Computed values

r2SCAN+D3(BJ) gives P substituting for Se (site 4 of 4) in InGa3Se4 in P3m1 (1 in 16) a lattice parameter along the a axis of 3.827 Å, a lattice parameter c of 15.83 Å, a mean dopant-site bond length (CN = 3) of 2.331 Å and a change in average atomic volume of -2.120 %. r2SCAN meta-GGA predicts that Mn replacing Mo (Mn_Mo) in W2MoSi6 in C222 (1 in every 4 substituted) has a lattice parameter along the a axis of 4.564 Å, a cell parameter along the b axis of 7.943 Å, a lattice parameter c of 6.578 Å, a mean dopant-site bond length (CN = 10) of 2.569 Å and a change in average atomic volume of -0.713 %. Experimentally, HfGeO4 (I41/a) has a volume of 10.34 Å³/atom (diffraction). CHGNet 0.3.0+D3(BJ) (machine-learned potential) gives HfGeO4 in Cmmm a V/N of 11.1 Å³ per atom. rev-vdW-DF2 predicts that an atomically thin sheet of ReAg2Cl6 in R-3 (1L nanosheet) has an E_f of -0.58 eV atom⁻¹. DFT (PBEsol) predicts that the (100) surface plane of PtNiSi2 in Pmn21 (3.5 Å slab) has an E_surf of 1.86 J/m^2. DFT-LDA gives Na replacing Mg (Na_Mg) in ilmenite-type MgSnO3 in R-3 (1 in every 8 substituted) a net magnetic moment of the simulation cell (spin only) of 0.999 μB and a maximum local spin moment of 0.101 μB. r2SCAN meta-GGA gives O replacing N (O_N) in MoN in P63/mmc (1 in every 16 substituted) an electronic DOS in a window of about ±0.4 eV centered on the Fermi energy of 0.431 states/eV per atom. r2SCAN meta-GGA gives a neutral Ta antisite on the Mo site (Ta_Mo) in TaWMoN3 in R3 (cell size N_atoms = 24) an electronic DOS in a window of about ±0.4 eV centered on the Fermi energy of 0.425 states/eV per atom. rev-vdW-DF2 gives Be replacing B (Be_B) (site 1 of 2) in BN in P3m1 (5.56% Be-doped, under +1% (0001) epitaxial strain) a lattice parameter along the a axis of 2.536 Å, a lattice parameter c of 6.450 Å, a mean dopant-site bond length (CN = 3) of 1.554 Å and a change in average atomic volume of -0.442 %. optB86b-vdW predicts that Ti replacing Ta (Ti_Ta) (site 2 of 2) in ZrTa4C5 in C2/m (1 in every 12 substituted) (remark: doubtful: it includes the strain energy of another functional's geometry) has an energy of substitution of -0.81 eV. DFT (PBEsol) predicts that the (010) surface of Ge4S2SeTe in Cm (4.0 Å film) has a conduction band minimum below the vacuum level of 3.99 eV. r2SCAN meta-GGA gives the (110) surface plane of FeTi2S4 in C2/m (9.5 Å slab) (remark: doubtful) a work function of 4.76 eV. DFT-LDA gives In replacing Sn (In_Sn) in Si3Ge2Sn in P3m1 (1 in every 4 substituted) an electronic DOS in a window of about ±0.4 eV centered on the Fermi energy of 0.102 states/eV per atom. DFT-LDA predicts that Pb2Sn2SeS3 in Fmm2 has a max. Γ phonon freq. (computed cell) of 206.2 1/cm. In the lab, CsNiCl3 (P63/mmc) shows an ordered moment of 1.05 μB (for Ni, extrapolated to 0 K). DFT (PBEsol) predicts that CsNiCl3 in P63/mmc has a maximum local spin moment of 1.414 μB. DFT (PBEsol) gives the (0001) surface of alpha-quartz GeO2 in P3221 (7.6 Å film) an E_vac − E_VBM of 8.25 eV.